Simulation summary

With PBEsol, we obtain for ordered Ge<sub>0.75</sub>Si<sub>0.25</sub> (R3m) (biaxial ε<sub>∥</sub> = -2.4%, (11-20) plane) a strain perpendicular to the (11-20) plane of 1.330 %.

Calculations on CdBi4Te7 (P-3m1) with HSE06@PBE yield a calculated E<sub>g</sub> (direct) of 0.638 eV.

Calculations on ordered Ge<sub>0.5</sub>Si<sub>0.5</sub>O<sub>2</sub> (P1) (ordered, space group P1, 25% unlike pairs) with SevenNet-l3i5 (machine-learned potential) (remark: doubtful: the cells may differ in a second way, such as a distortion that only some of them made, so their differences needn't come from the stated change) yield an average volume per atom of 16.4 A^3/atom.

With MACE-MPA-0 (machine-learned potential), we obtain for LiCrF<sub>3</sub> (P2<sub>1</sub>3) an average volume per atom of 11.7 A^3/atom.

Calculations on TiYO<sub>3</sub> (P3m1) (at p = 10 GPa) with PBEsol yield a lattice parameter a of 3.432 Å, a c-axis length of 5.338 Å, a D<sub>calc</sub> of 5.634 g cm⁻³, an average distance from each atom to its closest neighbor of 2.081 Å and an avg. NN distance at the Ti site (7 neighbors) of 2.164 Å.

With PBEsol, we obtain for AuCr2GaO4 (C2/m) (+1% biaxial strain in the (001) plane) (remark: not the ground state) a magnetization M of 0.70 μ_B/atom.

Calculations on BaSrTi2O6 (P4/mmm) (+1.5% uniaxial strain along [001]) with PBEsol (remark: doubtful) yield a reciprocal of the direction-averaged inverse hole effective mass of 1.125 m_e.

Calculations on Cs<sub>2</sub>TiCl<sub>3</sub>Br<sub>3</sub> (R3m) (at p = 1.5 GPa) with PBEsol yield a calculated E<sub>g</sub> (direct) of 1.613 eV.

Calculations on ZrSSe (P3m1) with r2SCAN+rVV10 yield an average volume per atom of 24.3 A^3/atom.

Calculations on sodium tetrathiotantalate (P-43m) with PBEsol (remark: without LO-TO splitting) yield a highest optical phonon frequency at Γ of 428 1/cm.

In the lab, InN (F-43m) shows a highest zone-centre phonon of 457 cm⁻¹ (film, Raman scattering). With WC, we obtain for w-indium mononitride (biaxial ε<sub>∥</sub> = -2.25%, (10-10) plane) (remark: without LO-TO splitting) a highest optical phonon frequency at Γ of 573 1/cm.

With r2SCAN, we obtain for L12 Pd<sub>3</sub>Au (Pm-3m) (remark: without LO-TO splitting) a highest optical phonon frequency at Γ of 201 1/cm.

Calculations on RuNiAl<sub>4</sub> (R-3m) with PET-OMat-S (machine-learned potential) yield a formation enthalpy of -0.38 eV per atom.

Calculations on MgIn3 (Pm-3m) with MACE-MPA-0 (machine-learned potential) yield an arithmetic mean of the Voigt and Reuss shear moduli of 9.09 GPa, an isotropic Young's modulus in the Voigt–Reuss–Hill (VRH) scheme of 25.19 GPa, a C11 of 47.70 GPa, a C12 of 31.04 GPa, a C44 of 9.64 GPa and an isotropic Poisson ratio (VRH) of 0.385.

Calculations on LaYRu<sub>6</sub>Sn<sub>4</sub> (P6/mmm) with PET-OMat-S (machine-learned potential) yield an average volume per atom of 20.0 A^3/atom.

With PBE+U, we obtain for Ba<sub>5</sub>MoCr<sub>4</sub>O<sub>15</sub> (Amm2) a formation enthalpy of -2.62 eV per atom.

Calculations on yttrium nickel borocarbide (I4/mmm) (biaxial ε<sub>∥</sub> = +1%, (001) plane) with PET-OMat-S (machine-learned potential) yield an average volume per atom of 11.0 A^3/atom.

In the lab, SiO2 (P3221) shows a volume of 12.56 Å³/atom (diffraction). With PBEsol, we obtain for SiO2 (I41/amd) an average volume per atom of 8.6 A^3/atom.

Calculations on Co2PtNi (Pmmm) with EAM (force field) yield an arithmetic mean of the Voigt and Reuss shear moduli of 57.42 GPa, an isotropic Young's modulus in the Voigt–Reuss–Hill (VRH) scheme of 156.6 GPa, an isotropic Poisson ratio (VRH) of 0.363, a polycrystalline longitudinal sound velocity of 4.517 km s⁻¹, a transverse sound velocity v<sub>t</sub> of the polycrystalline aggregate of 2.093 km s⁻¹ and a Debye temperature from elastic constants of 308.6 K.

Calculations on ordered Sc<sub>0.75</sub>Ga<sub>0.25</sub>N (P4/mmm) with LDA (remark: doubtful: the gap is so narrow that the bands may be crossed or inverted) yield a calculated band gap E<sub>g</sub> of 0.05 eV.

With PBE, we obtain for K<sub>2</sub>ZnO<sub>2</sub> (Immm) an electron effective mass of 0.39 m_e.

With PET-OMat-S (machine-learned potential), we obtain for WP (Fm-3m) (at 10 GPa) a relative enthalpy ΔH (vs. WC-type) of 813.4 meV/atom.

With LDA, we obtain for ordered MgSe<sub>0.25</sub>Te<sub>0.75</sub> (P3m1) a lattice parameter a of 4.433 Å, a c-axis length of 14.39 Å, a D<sub>calc</sub> of 3.791 g cm⁻³, an average distance from each atom to its closest neighbor of 2.676 Å, a shortest Se–X distance (X in the first shell) of 2.543 Å and a longest Se–neighbour distance in the first coordination sphere of 2.634 Å.

With PBEsol, we obtain for delafossite LuAgO<sub>2</sub> (uniaxial [11-20] strain of +1.5%) a lowest zone-center optical phonon frequency (negative if imaginary) of 78.02 1/cm, a direction-averaged optical dielectric constant of 5.348 and a static refractive index n(0) averaged over directions of 2.313.